First-principles data

Y3SeS2 (Immm, No. 71); r2SCAN meta-GGA; incompressibility 94 GPa
Ca5Mn8O13 (R3m); r2SCAN+U; incompressibility 142 GPa
HoZnSn2 (P4/nmm, No. 129); r2SCAN meta-GGA; incompressibility 69 GPa
Ca2CuAg (P2_1/m, No. 11); r2SCAN meta-GGA; incompressibility 39 GPa
CeIrAl4Si2 (P4/mmm); r2SCAN meta-GGA; incompressibility 108 GPa
MnPd4Au7 (P-1, No. 2); r2SCAN meta-GGA; incompressibility 159 GPa
VSe2 (R3m); r2SCAN+rVV10; incompressibility 43 GPa [measured: VSe2 (1T trigonal, P-3m1): bulk modulus 46.5 GPa (300 K, high-pressure powder x-ray diffraction)]
KMgCl3 (Pnma, No. 62); r2SCAN meta-GGA; incompressibility 35 GPa
C10H16Ag2Br4N4 (P21/c); r2SCAN+rVV10; incompressibility 16 GPa
Ti4NbAu3 (P4/mmm, No. 123); r2SCAN meta-GGA; incompressibility 143 GPa
Ca2Ni5Cu5 (Pmmm, No. 47); r2SCAN meta-GGA; incompressibility 125 GPa
ScMgPdGa (F-43m, No. 216); r2SCAN meta-GGA; incompressibility 93 GPa